Computed values

Task: estimate the LDA result for hexagonal TaIr₃ (P6₃/mmc).
Answer: formation energy -0.68 eV atom⁻¹

Task: estimate the HSE06 result for monoclinic Al₃GaN₂AsP (Cm).
Answer: average volume per atom 15.4 Å3/atom

Q: What does SevenNet-0 (machine-learned potential) give for tetragonal RbNa₂TeF (P4/mmm)?
A: The formation energy is -1.57 eV atom⁻¹.

Task: estimate the BEEF-vdW result for 1T-silicon ditelluride (P-3m1) (uniaxial strain ∥ [11-20]: -1%).
Answer: DOS within ~0.2 eV of EF 0.467 states/eV per atom, average Fermi velocity 5.147 10⁵ m/s, E(ε) − E(0) 0.334 meV per atom and tension-positive uniaxial stress -0.426 GPa

Q: What does PET-OMat-S (machine-learned potential) give for trigonal CuIr₂ (P-3m1)?
A: The average volume per atom is 13.8 Å3/atom.

Task: estimate the r2SCAN result for Cs2Hg2Br2I3Cl (Pm).
Answer: maximum zone-centre phonon frequency ω_max of the modelled cell 239.4 1/cm

Q: What does HSE06 give for orthorhombic silicon(IV) oxide (SiO₂) (Ama2)?
A: The theoretical lowest direct band-gap energy E_dir is 7.558 eV.
In experiments on SiO2 (P42/mnm), the optical gap is 8.75 eV (single crystal, 290 K, optical absorption threshold).

Task: estimate the HSEsol result for tetragonal Al₄AsS₃ (I4/mmm) (+3.6% [001] uniaxial strain, lateral dimensions fixed).
Answer: DOS within ~0.2 eV of EF 0.289 states/eV per atom, E(ε) − E(0) 9.770 meV per atom and tension-positive uniaxial stress 4.521 GPa